Simulation summary

Within PBEsol, Ti4HfRu in P4/mmm (remark: without LO-TO splitting) is found to have a top optical phonon of 308 cm-1.
Within MACE-MPA-0 (machine-learned potential), Ni<sub>2</sub>Pd<sub>7</sub> in Fmmm is found to have an elastic Debye temperature of 315.1 K.
BaSrMg in Imma was studied in HSE06 (remark: doubtful: it includes the strain energy of another functional's geometry), where its energy of formation equals 0.0 eV/atom.
SrCa3Cu2 in P4mm was studied in PET-MAD-S 1.6 (machine-learned potential), where its volume equals 30 Å³/atom.
NbAu<sub>4</sub> in I4/m (uniaxial [001] strain of -2.4%, laterally clamped) was studied in HSE06, where its lowest optical phonon at the zone centre (negative if imaginary) equals 87.20 cm⁻¹.
Within CAM-B3LYP, ordered In<sub>0.5</sub>Ga<sub>0.5</sub>S<sub>0.5</sub>Se<sub>0.5</sub> in P3m1 (+1.5% biaxial strain parallel to (0001)) is found to have a calculated band gap of 3.5 eV.
Within r2SCAN+rVV10, ordered Hf<sub>0.5</sub>Ti<sub>0.5</sub>Sn in P4/mmm (at the lattice parameters of HfTiAl<sub>2</sub>) is found to have a density of states within about 0.2 eV of the Fermi level of 0.452 states/eV per atom and a mean Fermi velocity of 5.431 10⁵ m/s.
ordered CuAlSTe<sub>0.5</sub>Se<sub>0.5</sub> in P1 was studied in r²SCAN, where its lowest optical phonon at the zone centre (negative if imaginary) equals 70.94 cm⁻¹, its mean electronic relative permittivity equals 6.980 and its long-wavelength refractive index (mean over directions) equals 2.642.
Within r2SCAN+rVV10, ordered Ga<sub>0.6</sub>Al<sub>0.4</sub>P<sub>0.6</sub>As<sub>0.4</sub> in R3m is found to have a volume of 21 Å³/atom.
ordered Hf<sub>0.75</sub>Ti<sub>0.25</sub>Se<sub>1.25</sub>Te<sub>0.75</sub> in P3m1 was studied in rVV10, where its energy of formation equals -1.0 eV/atom.
Within BEEF-vdW, TaMn<sub>4</sub>Ru in F-43m (+2% biaxial strain parallel to (111)) is found to have a density of states within about 0.2 eV of the Fermi level of 1.103 states/eV per atom, an energy relative to the unstrained cell of 14.06 meV/atom and a mean in-plane stress, positive in tension of 8.935 GPa.
Within PBEsol, Ta<sub>2</sub>Co<sub>2</sub>Ir<sub>3</sub>Rh in Fmmm is found to have a density of states within about 0.2 eV of the Fermi level of 0.564 states/eV per atom, a shear modulus (Hill average) of 185.4 GPa, a Young's modulus (Hill average) of 464.9 GPa, a Poisson's ratio (Hill average) of 0.254, a longitudinal speed of sound in a polycrystal of 5.648 km/s and a transverse speed of sound in a polycrystal of 3.243 km/s.
Within optB88-vdW, TaMoN in P4/nmm is found to have a density of states within about 0.2 eV of the Fermi level of 0.277 states/eV per atom.
Within HISS+SOC, TaPd<sub>2</sub> in Cmcm (remark: doubtful) is found to have a volume of 16 Å³/atom. As measured, TaPd2 (Immm) has a volume of 15.36 Å³/atom (diffraction).
Within PBEsol+SOC, Rh<sub>2</sub>CuSi in P4/mmm is found to have a density of states within about 0.2 eV of the Fermi level of 0.409 states/eV per atom and a mean Fermi velocity of 4.548 10⁵ m/s.
Within r²SCAN, ordered In<sub>0.8</sub>Al<sub>0.2</sub>Sb<sub>0.4</sub>P<sub>0.6</sub> in Cm is found to have a density of 4.879 g/cm³, a mean distance to the nearest neighbour of 2.545 Å, a lattice constant a of 22.20 Å, a lattice constant b of 4.311 Å, a lattice constant c of 6.080 Å and a β of the conventional cell of 105.7 °.